Calculated properties

Task: estimate the revPBE result for rutile TiO2 (space group P42/mnm).
Answer: volume per atom 10.8 Å³/atom
In the lab, TiO2 (P42/mnm) shows a volume of 10.39 Å³/atom (300 K, diffraction).

Task: estimate the SevenNet-0 (machine-learned potential) result for fluorite-type cobalt disilicide (space group #225) (under biaxial strain of -1.5% in the (001) plane).
Answer: volume per atom 12.8 Å³/atom
Measurements on unstrained CoSi2 (Fm-3m) find a volume of 12.87 Å³/atom (diffraction).

Q: What does r2SCAN give for monoclinic TiNbAl$_{6}$ (space group #12)?
A: The average of the 12 shortest interatomic distances from the Nb site is 2.822 Å.

Q: What does LDA give for La2AlRuO6 (space group P4/mmm) (at 6 GPa)?
A: The a-axis length is 3.793 Å, the lattice parameter c is 7.568 Å, the density ρ is 7.652 g/cm^3, the average nearest-neighbour interatomic distance is 2.024 Å, the shortest bond length from Al to its first coordination sphere is 1.811 Å and the longest Al–neighbour distance in the first coordination sphere is 1.897 Å.

Q: What does PBE give for tetragonal barium iron niobate (space group #123) (under biaxial strain of +3% in the (001) plane)?
A: The volume per atom is 14.2 Å³/atom.

Q: What does HSE06@PBE give for Al8GaInSb10 (space group No. 8)?
A: The calculated minimum direct band gap is 1.358 eV.

Task: estimate the PBE result for orthorhombic Ga$_{5}$AlAs$_{6}$ (space group #21) (under biaxial strain of +2% in the (001) plane).
Answer: strain energy E$_{s}$ 5.991 meV/atom and average in-plane stress (σ$_{xx}$ + σ$_{yy}$)/2 (tensile > 0) 1.974 GPa

Q: What does MACE-MPA-0 (machine-learned potential) give for orthorhombic Mg$_{6}$CdZnO$_{8}$ (space group #65)?
A: The Hill shear modulus is 85.97 GPa, the Hill-averaged Young's modulus is 216.1 GPa, the Poisson's ratio from the Hill-averaged bulk and shear moduli is 0.257, the polycrystalline P-wave velocity is 7.601 km s⁻¹, the transverse sound velocity v$_{t}$ of the polycrystalline aggregate is 4.347 km s⁻¹ and the Debye temperature Θ$_{D}$ from the average sound velocity is 660.9 K.

Task: estimate the PET-OMat-S (machine-learned potential) result for hexagonal NbMo$_{2}$CN$_{2}$ (space group #187) (under biaxial strain of -1% in the (11-20) plane).
Answer: volume per atom 10.4 Å³/atom

Task: estimate the PBEsol result for La2IrIn8 (space group P4/mmm) (+2.4% biaxial strain in the (001) plane).
Answer: average DOS within approximately ±0.4 eV of the Fermi level 0.428 states/eV per atom, strain energy E$_{s}$ 10.09 meV/atom and average in-plane stress (σ$_{xx}$ + σ$_{yy}$)/2 (tensile > 0) 2.838 GPa

Q: What does PW91 give for Cs2TeSe2 (space group Cmc21) (+0.8% uniaxial strain along [010])?
A: The conduction-band effective mass is 0.54 m0.

Q: What does PBEsol+U give for rhombohedral nickel oxide (space group #166)?
A: The magnetic moment per atom is 0.00 μ_B/atom.

Task: estimate the HSE06 result for a two-dimensional (2D) nanosheet of tin disulfide.
Answer: electron affinity χ 4.92 eV

Task: estimate the PBE result for tetragonal Sc$_{3}$BN$_{4}$ (space group #139).
Answer: compression modulus 170 GPa

Q: What does r2SCAN+D3(BJ) give for CuS (space group Pmmn)?
A: The average DOS within approximately ±0.2 eV of the Fermi level is 0.568 states/eV per atom and the mean magnitude of the group velocity on the Fermi surface is 4.296 10⁵ m/s.

Q: What does PBEsol give for cubic Cu$_{2}$WO$_{4}$ (space group #227)?
A: The m$_{h}$* (harmonic average over directions) is 2.495 m0.

Task: estimate the rev-vdW-DF2 result for monoclinic Sn$_{2}$Ge$_{2}$S$_{3}$Se$_{3}$ (space group #12).
Answer: average DOS within approximately ±0.2 eV of the Fermi level 0.383 states/eV per atom

Q: What does PBE0@PBE give for SrZrO3 (space group Imma)?
A: The calculated E$_{g}$ is 6.15 eV.

Task: estimate the HSE06 result for orthorhombic HgCdSeTe (space group #25).
Answer: calculated E$_{g}$ 0.54 eV

Q: What does PBEsol give for monoclinic PdNi$_{3}$Ge$_{4}$ (space group #6)?
A: The volume per atom is 13.8 Å³/atom.

Task: estimate the PBEsol result for body-centered tetragonal tin (space group #139).
Answer: average DOS within approximately ±0.2 eV of the Fermi level 0.514 states/eV per atom, mean magnitude of the group velocity on the Fermi surface 15.49 10⁵ m/s, C$_{11}$ 66.39 GPa, C$_{12}$ 50.04 GPa, C$_{13}$ 53.89 GPa and C$_{33}$ 49.52 GPa

Q: What does PBE give for hexagonal chromium disilicide?
A: The m$_{h}$* (harmonic average over directions) is 1.107 m0.
Experimentally, it has a hole mass of 5 m_e (C40, density-of-states, approximate).

Q: What does rev-vdW-DF2 give for orthorhombic SnGeSe$_{2}$ (space group #31) (remark: doubtful)?
A: The conduction-band effective mass is 0.23 m0.

Q: What does PBEsol give for WC-type chromium monocarbide (space group #187)?
A: The volume per atom is 8.1 Å³/atom.